DFT results

MACE-MPA-0 (machine-learned potential) gives Ga8P3NAs4 in R3m a lowest optical-branch frequency at the BZ center (negative for an imaginary mode) of 68.53 cm^-1.
PBEsol gives Ag3AuCu2Sn2 in Amm2 (pressure: 20 GPa) an a of 4.438 Å, a unit cell dimension b of 5.633 Å, a c of 9.529 Å, a density of 12.34 g/cm³, an average nearest-neighbor distance of 2.699 Å and a minimum first-shell coordination distance d_min of Ag of 2.695 Å.
PET-MAD-S 1.6 (machine-learned potential) predicts that Pt3Cu in Pmmm (pressure: 2.5 GPa) has a lowest optical-branch frequency at the BZ center (negative for an imaginary mode) of 77.03 cm^-1.
PBEsol gives Ca2NH in P-3m1 (-3% uniaxial strain along [0001], other dimensions held) (remark: without LO-TO splitting) an ω_max(Γ) of 810 cm^-1.
PET-OMat-S (machine-learned potential) predicts that Ag4InBi in R3 has a C44 of 18.75 GPa, a Poisson's ratio (Hill) of 0.347, an aggregate compressional wave velocity VP of 3.028 km s⁻¹, a polycrystalline transverse sound velocity of 1.464 km s⁻¹ and an elastic-constant Debye temperature TD of 176.1 K.
PBE predicts that cubic RbCdF3 in Pm-3m has a mean clamped-ion dielectric constant of 2.427, a direction-averaged n(0) of 1.558 and a signed birefringence (nε − nω) of 0.000.
PET-MAD-S 1.6 (machine-learned potential) gives TiRuIrAl in P4mm (uniaxial strain ∥ [001]: +3%) an energy difference ΔE with respect to the unstrained lattice of 13.37 meV/atom and a uniaxial stress (+ tensile, − compressive) of 9.565 GPa.
SevenNet-l3i5 (machine-learned potential) gives InAl3O6 in Cm (+0.8% biaxial strain in the (001) plane) a volume per atom of 10.5 Å³/atom.
PET-MAD-S 1.6 (machine-learned potential) predicts that Ag2KInF6 in Fm-3m (remark: without LO-TO splitting) has an ω_max(Γ) of 580 cm^-1.
PET-OMAD-S+D3(BJ) (machine-learned potential) gives InGaAl4N6 in Cm a volume per atom of 11.2 Å³/atom.
PBEsol predicts that C15 TiCo2 in Fd-3m has a density of 7.855 g/cm³, an average nearest-neighbor distance of 2.447 Å, an a of 6.544 Å and an average Ti-site bond length (16 nearest neighbors) of 2.743 Å. In the lab, it shows a = 6.73 Å (C15).
PET-OMat-S+D3(BJ) (machine-learned potential) predicts that Bi2O2Se in I4/mmm (-2.4% uniaxial strain along [001], other dimensions held) (remark: without LO-TO splitting) has an ω_max(Γ) of 440 cm^-1.
PBE+U gives Sr3SbFeO6 in R-3c a ΔEf of -2.44 eV atom⁻¹.
SevenNet-l3i5 (machine-learned potential) gives HfZrN2 in Cm an isotropic shear modulus μ (Hill approximation) of 123.6 GPa, a Young's modulus (Voigt–Reuss–Hill average) of 318.9 GPa, a Γ-point frequency of the computational cell's topmost phonon branch of 506.6 cm^-1, an energy relative to the C2/m ordering of -1.546 meV/atom, a Poisson's ratio (Hill) of 0.289 and an aggregate compressional wave velocity VP of 6.356 km s⁻¹.
PBEsol gives thiospinel NiCo2S4 an average DOS within approximately ±0.4 eV of the Fermi level of 0.523 states/eV per atom.
PBEsol gives In7NP3As3 in Imm2 (-0.75% equibiaxial strain in (001)) an energy difference ΔE with respect to the unstrained lattice of 0.807 meV/atom and a mean in-plane stress σ∥ (positive = tensile) of -0.656 GPa.
rev-vdW-DF2 predicts that H2CoO2 in P-3m1 (+1.6% equibiaxial strain in (0001)) has a volume per atom of 7.9 Å³/atom.
LDA gives half-Heusler TaFeSb an electron effective mass of 0.33 m0.
PET-OMat-S (machine-learned potential) predicts that Sn5Ge3Si2 in Cm (-0.5% equibiaxial strain in (001)) has a volume per atom of 28.9 Å³/atom.
PBE gives Fe6GeSi in P4/mmm (+2% equibiaxial strain in (001)) an average DOS within approximately ±0.2 eV of the Fermi level of 0.752 states/eV per atom, a spin polarisation near the Fermi level of -59.22 %, a maximum spin magnetic moment on a single atom of 2.275 μB, an energy difference ΔE with respect to the unstrained lattice of 3.368 meV/atom and a mean in-plane stress σ∥ (positive = tensile) of 1.995 GPa.
r2SCAN predicts that SnGe3O8 in P2 (+2% uniaxial strain along [001]) has an energy difference ΔE with respect to the unstrained lattice of 3.946 meV/atom and a uniaxial stress (+ tensile, − compressive) of 6.685 GPa.
PET-OMat-S (machine-learned potential) predicts that SiC in I212121 has an elastic-constant Debye temperature TD of 899.5 K. In experiments on SiC (phase not stated), the Debye temperature is 1200 K (298 K).
PBEsol predicts that Mg3SeTe2 in Imm2 has a ΔEf of -0.94 eV atom⁻¹.
PBEsol gives HfMn6Sn6 in P6/mmm (uniaxial strain ∥ [0001]: -1.5%) an average DOS within approximately ±0.4 eV of the Fermi level of 0.544 states/eV per atom, a spin polarisation near the Fermi level of -2.38 %, a maximum spin magnetic moment on a single atom of 2.222 μB, an energy difference ΔE with respect to the unstrained lattice of 3.277 meV/atom and a uniaxial stress (+ tensile, − compressive) of -4.083 GPa. In the lab, unstrained HfMn6Sn6 (P6/mmm) shows an ordered moment of 2.18 μB (powder, for Mn, 2 K, neutron diffraction).
MACE-MPA-0 (machine-learned potential) predicts that TaSiC2 in P63mc has a volume per atom of 12.5 Å³/atom.
PET-OMat-S (machine-learned potential) predicts that PdNi3GeSi3 in Pm (remark: without LO-TO splitting) has an ω_max(Γ) of 377 cm^-1.
PBEsol predicts that CdMgTe2 in P3m1 (+0.8% equibiaxial strain in (0001)) has a lowest optical-branch frequency at the BZ center (negative for an imaginary mode) of 31.36 cm^-1.
AM05 predicts that Ag2LiScCl6 in Fm-3m (at 4.5 GPa) has a calculated energy band gap of 1.54 eV.
r2SCAN predicts that TlSe in Fm-3m has an average DOS within approximately ±0.2 eV of the Fermi level of 0.551 states/eV per atom and an average Fermi velocity of 7.738 10⁵ m/s.
PBEsol gives HfNi3Si2Ge2 in Pm (pressure: 3 GPa) an average DOS within approximately ±0.2 eV of the Fermi level of 0.436 states/eV per atom.
PBE gives ZrO2 in Pca2_1 (+0.5% equibiaxial strain in (001)) (remark: doubtful) an electron effective mass of 1.96 m0.
PET-OMAD-S (machine-learned potential) gives MgCdSe2 in P3m1 a volume per atom of 27.2 Å³/atom.